Simulation summary

Cs3TaSe4 in I-42m, no. 121 (external pressure of 1.5 GPa) was studied in optB88-vdW, where its computed band gap Eg equals 2.19 eV.

SrCa4Ag5 in P4/mmm (-0.5% biaxial strain in the (001) plane) was studied in HSE06, where its computed band gap Eg equals 0.00 eV.

Within r2SCAN, Li4CoSn2S7 in C2, no. 5 is found to have a magnetic moment of 0.21 μ_B/atom.

CeCu2Sn2 in I4/mmm was studied in r2SCAN, where its magnetic moment equals 0.20 μ_B/atom.

Cs2PdBi2 in Cmcm, no. 63 was studied in r²SCANh, where its computed direct gap Eg,dir equals 1.478 eV.

Within PBEsol, Ta3VMoC5 in Cm, no. 8 is found to have a formation energy per atom of -0.48 eV/atom.

Nb2Os3Sn2 in R3m (-3% uniaxial strain along [0001]) was studied in PET-OMat-S+D3(BJ) (machine-learned potential), where its E(ε) − E(0) equals 12.85 meV per atom and its longitudinal stress in uniaxial tension (+) or compression (−) equals -8.208 GPa.

In2Sb4O8BrCl in I4/mmm, no. 139 was studied in evGW@r²SCAN, where its computed band gap Eg equals 2.12 eV.

Within AM05+SOC, Ba2Fe2O5 in P4/mmm, no. 123 (remark: not the ground state) is found to have a DOS near EF (about ±0.2 eV) of 0.597 states/eV per atom, a maximum spin magnetic moment on a single atom of 3.339 Bohr magnetons and a maximum on-site orbital magnetic moment (absolute value) of 0.050 Bohr magnetons. In the lab, BaFeO2.5 (monoclinic vacancy-ordered perovskite, P21/c) shows an ordered moment of 4.2 μB (for Fe, 300 K, neutron powder diffraction).

Within GW (G0W0 from PBE), BaTaNO2 in P4/mmm, no. 123 is found to have a computed direct gap Eg,dir of 0.889 eV.

Within HSE06, a 2D slab of Mo2S2SeTe (biaxial in-plane strain ε = +0.8%) (remark: doubtful) is found to have a CBM depth below vacuum of 4.28 eV.

CaV2In4 in I4/mmm, no. 139 was studied in PBEsol (remark: not the ground state), where its magnetic moment equals 0.12 μ_B/atom.

Pu2InGe in P4/mmm, no. 123 was studied in PET-OMat-S (machine-learned potential) (remark: not the ground state), where its atomic volume equals 23.5 Å3/atom.

LaZr2Ru2 in I4/mmm, no. 139 was studied in r2SCAN, where its atomic volume equals 22.6 Å3/atom.

Within PET-MAD-S 1.6 (machine-learned potential), a sheet of Tl3Ga3Se4Te2 is found to have a formation energy per atom of -0.38 eV/atom.

V2Re7 in P-3m1, no. 164 ((0001) plane strained biaxially by -0.8%) was studied in r2SCAN, where its DOS near EF (about ±0.2 eV) equals 0.745 states/eV per atom, its E(ε) − E(0) equals 3.554 meV per atom and its ⟨σ∥⟩ (tension positive) equals -5.122 GPa.

L12 TiCo3 in Pm-3m, no. 221 ((110) plane strained biaxially by +3%) was studied in WC, where its DOS near EF (about ±0.2 eV) equals 1.203 states/eV per atom, its average band velocity magnitude at EF equals 2.310 10⁵ m/s, its spin polarisation of the electronic states near the Fermi level equals -67.28 % and its maximum spin magnetic moment on a single atom equals 1.134 Bohr magnetons.

Within PBEsol, CuCo2CrO4 in C2/m, no. 12 ((001) plane strained biaxially by +0.8%) is found to have a DOS near EF (about ±0.2 eV) of 0.251 states/eV per atom, a spin polarisation of the electronic states near the Fermi level of 12.64 %, a maximum spin magnetic moment on a single atom of 3.310 Bohr magnetons, an E(ε) − E(0) of 1.296 meV per atom and a ⟨σ∥⟩ (tension positive) of 2.786 GPa.

Cs2LiRhF6 in P-3m1 was studied in HSE06, where its computed direct gap Eg,dir equals 4.558 eV.

Within PET-OMat-S+D3(BJ) (machine-learned potential), AgZnCdTlS4 in Ama2, no. 40 is found to have a Hill-averaged shear modulus GH of 16.41 GPa, an isotropic Young's modulus in the Voigt–Reuss–Hill (VRH) scheme of 44.98 GPa, a highest zone-center phonon frequency of the computed cell of 303.4 cm^-1, an E − E(I-4 ordering) of 11.38 meV per atom, a ν_VRH of 0.371 and a polycrystalline P-wave velocity of 3.839 km s⁻¹.

Rh3Cu2 in R-3m, no. 166 was studied in PBEsol, where its formation energy per atom equals 0.04 eV/atom.

MoPdTe4 in P21/c, no. 14 was studied in r2SCAN, where its K0 equals 87 GPa.

Within mBEEF, Ag2GaBiGeO6 in C2, no. 5 is found to have a CBM effective mass of 1.26 mₑ.

Al2B3P4As in R3m was studied in r2SCAN, where its atomic volume equals 15.4 Å3/atom.